Simulation summary

Task: estimate the PET-OMat-S (machine-learned potential) result for Cu6AsPS8 (Pm).
Answer: shear modulus (Hill average) 32.94 GPa, Young's modulus (Hill average) 85.93 GPa, highest zone-centre vibration of the computed cell 440.9 cm⁻¹ and energy of mixing from Cu3PS4 and Cu3AsS4 in the Pmn21 structure 3.069 meV/atom

Task: estimate the PBE+D3(BJ) result for InGaSSe (R3m).
Answer: lowest optical phonon at the zone centre (negative if imaginary) 48.94 cm⁻¹

Task: estimate the PET-MAD-S 1.6 (machine-learned potential) result for the Au3Cd (111) surface (Pm-3m) (9.7 Å film).
Answer: surface energy 0.8 J/m²

Q: What does PBEsol give for Co2NiPtSi8 (I4/mmm)?
A: The energy of mixing from CoNiSi4 and CoPtSi4 in the P4/mmm structure is 10.78 meV/atom.

Q: What does PBEsol give for the Pb3SSe2 (010) surface (Immm) (6.0 Å film)?
A: The electron affinity is 3.2 eV.

Task: estimate the PBE result for the (010) surface of HfTiN (Cmmm) (11.2 Å film).
Answer: surface energy 2.6 J/m²

Task: estimate the r²SCAN+D3(BJ)-ATM result for the Va_N^{0} defect (next to 2 Al and 4 Sc) in ordered Sc0.5Al0.5N (C2/m) (24-atom cell, from the pure elements).
Answer: defect formation energy 4.4 eV

Task: estimate the PBEsol result for Ba2AgSb (Fm-3m).
Answer: volume 34 Å³ per atom

Q: What does PBE give for ordered Cs0.5Na0.5F (R-3m)?
A: The volume is 20 Å³ per atom.

Task: estimate the PBE result for TiSiN2O (Cc).
Answer: energy of formation -1.7 eV per atom

Task: estimate the PBEsol result for a (100) slab of NiGe (nickel germanide) (about 8 Å thick, with Si for the outermost Ge).
Answer: mean distance to the nearest neighbour 2.306 Å, height between the outermost atoms 6.758 Å and distance from a replaced site to the nearest atom of the rest of the film 2.279 Å

Task: estimate the PBEsol result for the Y2Sc3N5 (100) surface (C2/m) (19.0 Å film).
Answer: surface energy 2.8 J/m²

Q: What does PBEsol give for the O_i^{0} defect in Cu2O (cuprous oxide) (Pn-3m) (24-atom cell, O-rich)?
A: The defect formation energy is 0.4 eV.

Q: What does MACE-MPA-0 (machine-learned potential) give for the anatase hafnium oxide (001) surface (10.5 Å film)?
A: The surface energy is 1.2 J/m².

Task: estimate the HSE06@PBE result for the Zr_Nb defect (site 1 of 2) in ordered K0.5Li0.5NbO3 (C2) (1 in 6).
Answer: calculated widest gap near the Fermi level 2.902 eV, calculated gap between filled and empty levels 2.660 eV, net spin moment of the cell 1 μB and largest spin moment on one atom 0.292 μB

Task: estimate the PBEsol result for ordered Hf0.25Zr0.5Ti0.25O2 (I-42m).
Answer: energy of formation -3.5 eV per atom

Q: What does mBJ give for Al2NP (P3m1)?
A: The calculated widest gap near the Fermi level is 0.281 eV and the calculated gap between filled and empty levels is 0.281 eV.

Task: estimate the WC result for the Sb_S defect in wurtzite cadmium sulfide (1 in 18).
Answer: largest spin moment on one atom 0.410 μB

Q: What does PBE+D3(BJ) give for a two-dimensional (2D) nanosheet of ordered In0.5Ga0.5Se (R3m) (4 layers)?
A: The cleavage energy is 0.3 J/m².

Task: estimate the PBEsol result for a two-dimensional (2D) nanosheet of ordered Sb2S1.5Se0.5Te.
Answer: lattice constant a 4.019 Å, lattice constant b 6.948 Å and height between the outermost atoms 6.944 Å

Task: estimate the PBEsol result for the Va_Sc^{0} defect in LiScO2 (lithium scandate) (I4_1/amd) (32-atom cell).
Answer: mean outward shift of the defect site's first shell of neighbours 0.111 Å and largest shift of a host atom 0.289 Å

Q: What does PBE give for the WGeSi (100) surface (I4mm) (6.6 Å film)?
A: The work function is 4.8 eV.

Task: estimate the HSE06 result for the ordered Sn0.2Ge0.8S0.2Te0.8 (11-20) surface (R3m) (8.4 Å film).
Answer: ionization potential 4.9 eV

Q: What does LDA give for InAlO3 (R3c)?
A: The hole mass (harmonic mean over directions) is 2.708 m_e.

Q: What does r²SCAN give for rubidium-site potassium in cubic rubidium cadmium trifluoride (Pm$\bar{3}$m) (1 in 8) (remark: doubtful)?
A: The substitution energy is 0.2 eV.

Q: What does r²SCAN+rVV10+SOC give for ReSTe (R3m)?
A: The energy of formation is -0.1 eV per atom.

Q: What does PBEsol give for the (11-20) surface of wurtzite AlAs (P63mc) (12.1 Å film)?
A: The surface energy is 0.7 J/m².

Q: What does PBEsol give for the L21 TiCo2Sn (110) surface (6.4 Å film)?
A: The density of states within about 0.2 eV of the Fermi level is 0.682 states/eV per atom, the spin polarisation near the Fermi level is -1.92 % and the largest spin moment on one atom is 0.284 μB.

Q: What does r²SCAN give for the Br_Se defect (site 1 of 2) in ordered CdS0.2Se0.8 (Imm2) (12.5% Br)?
A: The lattice constant a is 4.339 Å, the lattice constant b is 21.76 Å, the lattice constant c is 6.138 Å, the mean distance from the doped site to its 4 nearest neighbours is 2.905 Å and the change in volume per atom is 3.085 %.

Task: estimate the PBE result for Sb4Sn3Ge5 (P2).
Answer: volume 25 Å³ per atom

Task: estimate the PBE result for a sheet of WTe2 (R3m) (3 layers).
Answer: calculated band gap 0.9 eV
Measurements on WTe2 (1T' monolayer, Pmn21) find a band gap of 0.06 eV (monolayer, film, doped, ARPES).

Q: What does r²SCAN give for the GaAl2As3 (11-20) surface (P3m1) (4.0 Å film)?
A: The mean distance to the nearest neighbour is 2.385 Å, the distance between the film's outermost nuclei is 2.457 Å and the shortest distance between two atoms is 2.382 Å.